Calculated properties

CHGNet 0.3.0 (machine-learned potential) gives ordered Mg₀.₅Zn₀.₅O [R3̄m] ([112̄0], [11̄00] shear strain component = +2.4%) a strain energy of 1.260 meV per atom and a σ_shear of 1.671 GPa.

GGA-PBEsol gives CN₂Nb₆ [P3̄m1] ((0001) in-plane biaxial strain of -3%) a calculated E_gap of 0.00 eV.

PBE+D3(BJ) predicts that hcp Ag [P6₃/mmc] has a lowest optical-branch frequency at the BZ center (negative for an imaginary mode) of 75.12 cm⁻¹.

GGA-PBEsol gives HfN₂Nb [P6̄m2] a N(E) within ~0.2 eV of EF of 0.335 states/eV per atom, a mean carrier speed at the Fermi energy of 4.728 10⁵ m/s, an arithmetic mean of the Voigt and Reuss shear moduli of 177.2 GPa, a Young's modulus (Voigt–Reuss–Hill average) of 445.6 GPa, an elastic stiffness constant C11 of 560.6 GPa and an elastic stiffness constant C12 of 188.1 GPa.

GGA-PBEsol predicts that FePtPdNi [Pmmm] (-1.5% biaxial strain in the (010) plane) has an average volume per atom of 12.9 A^3/atom.

GGA-PBE gives CSi3 [C2] an average volume per atom of 15.1 A^3/atom.

rigid-ion Morse (force field) predicts that Zn2SnSiO6 [R3] (+2% biaxial strain in the (0001) plane) has a strain energy of 10.39 meV per atom and an average in-plane normal stress (+ tensile, − compressive) of 7.922 GPa.

PET-OMat-S (machine-learned potential) predicts that PtPdSi2 [P21/m] (-3% biaxial strain in the (010) plane) has an average volume per atom of 14.8 A^3/atom.

GGA-PBE predicts that ordered Cd₀.₅Hg₀.₅Se [P4̄m2] has an average volume per atom of 30.2 A^3/atom.

PBEsol0 gives Hg4CdSeTe4 [R3m] (on the lattice of Hg4ZnSeTe4) a calculated E_gap of 0.54 eV.

MACE-MPA-0 (machine-learned potential) gives Ge₂PdRu [P2₁] ((001) in-plane biaxial strain of +2.4%) a strain energy of 8.799 meV per atom and an average in-plane normal stress (+ tensile, − compressive) of 3.778 GPa.

As measured, AgSeTl (Pnma) has a formation enthalpy of -74.3 kJ/mol (298 K, EMF). GGA-PBEsol predicts that AgSeTl [Pnma] (remark: doubtful: it includes the strain energy of another functional's geometry) has a ΔHf of -0.18 eV atom⁻¹.

GGA-PBEsol gives Al₂Co₂CuIr [P4̄m2] a ΔHf of 0.12 eV atom⁻¹.

r2SCAN+D4 predicts that CsCaH3 [Pm-3m] (+2% biaxial strain in the (111) plane) has an ε(0) of 8.5.

GGA-PBEsol gives ordered AlP₀.₅Sb₀.₅ [R3m] ((101̄0) in-plane biaxial strain of -0.5%) (remark: without LO-TO splitting) a maximum zone-center phonon frequency (no LO-TO splitting) of 418 cm⁻¹.

GGA-PBE gives ordered Mg₀.₂₅Cd₀.₂₅Zn₀.₅Te [Cm] ((001) in-plane biaxial strain of +2.25%) an average volume per atom of 33.1 A^3/atom.

MACE-MPA-0 (machine-learned potential) gives CuSbSe2O8 [Pm] a lowest optical-branch frequency at the BZ center (negative for an imaginary mode) of 55.67 cm⁻¹.

Experiment gives O2Sn (P42/mnm) a volume of 11.92 Å³/atom (diffraction). GGA-PBE predicts that O₂Sn [R32] has an average volume per atom of 27.0 A^3/atom.

GLLB-SC gives NaTaO3 [R-3] (remark: doubtful) a conduction-band effective mass of 2.72 mₑ.

DFT-LDA gives ordered Ge₀.₈₇₅Si₀.₁₂₅ [P3m1] (remark: doubtful: the gap is so narrow that the bands may be crossed or inverted) a calculated Eg (direct) of 0.064 eV.

GGA-PBEsol gives ordered Sc₀.₇₅Al₀.₂₅N [P4̄3m] (+0.75% axial strain in the [110] direction) a lowest optical-branch frequency at the BZ center (negative for an imaginary mode) of 219.5 cm⁻¹.

PET-MAD-S 1.6 (machine-learned potential) predicts that In4GaAl3N8 [Cm] has a ΔHf of -0.68 eV atom⁻¹.

HSE06@PBE gives ordered GaTe₀.₇₅Se₀.₂₅ [P3m1] ((0001) in-plane biaxial strain of +2.25%) (remark: doubtful: the gap is so narrow that the bands may be crossed or inverted) a calculated Eg (direct) of 0.109 eV.

GGA-PBE predicts that KSc2CuO4 [C2/m] (at 4 GPa) has a calculated Eg (direct) of 2.807 eV.

optB88-vdW gives LiIn [Fd-3m] a calculated E_gap of 0.00 eV.

GGA-PBEsol predicts that AgCl₆Cs₂Sb double perovskite ([110], [001] shear strain component = +3.6%) (remark: doubtful) has a directionally averaged hole effective mass (harmonic mean) of 0.365 mₑ.

HSE predicts that AlBN₂ [P6̄m2] has a calculated Eg (direct) of 3.493 eV.

r²SCAN gives HfZrSe4 [P21/c] (remark: doubtful: it includes the strain energy of another functional's geometry) a relative total energy (R3̄m phase taken as zero) of -261.9 meV per atom.

In the lab, InSb (F-43m) shows a band gap of 0.17 eV (zincblende, 300 K). HSE predicts that InSb has a calculated E_gap of 0.00 eV.

DFT-LDA predicts that ordered W₀.₅Mo₀.₅SSe [P6̄m2] has a conduction-band effective mass of 0.60 mₑ.

PBE+D3(BJ) predicts that ordered Sn₀.₅Ge₀.₅S₁.₇₅Se₀.₂₅ [P3m1] (P = 4 GPa) has an a of 3.519 Å, a unit-cell parameter c of 21.71 Å, a density ρ of 4.894 g cm⁻³, a mean nearest-neighbor separation of 2.495 Å, a shortest bond length from Sn to its first coordination sphere of 2.533 Å and a longest Sn–X distance (X = first-shell neighbor) of 2.642 Å.

PBE+D3(BJ) gives Bi3SbTe6 [R3m] (+2% biaxial strain in the (0001) plane, other dimensions held) a strain energy of 7.444 meV per atom and an average in-plane normal stress (+ tensile, − compressive) of 1.734 GPa.